* rhombohedral C₄F₆ [R3̄m, no. 166], +2% biaxial strain in the (0001) plane: SevenNet-l3i5+D3(BJ) (machine-learned potential) volume 13 Å³ per atom
* triclinic ReWCr₁₀ [P1̄, no. 2], +2% biaxial strain in the (001) plane: HSEsol volume 12 Å³ per atom
* triclinic C₁₈H₄Cl₄N₄S₄ [P1̄, no. 2], at 1 GPa: PET-MAD-S 1.6+D3(BJ) (machine-learned potential) volume 13 Å³ per atom [expt.: C18H4Cl4N4S4 (P-1) at ambient pressure: volume 13.47 Å³/atom (93 K, diffraction)]
* tetragonal K₂TiFCl₄ [P4/mmm, no. 123]: r²SCAN volume 26 Å³ per atom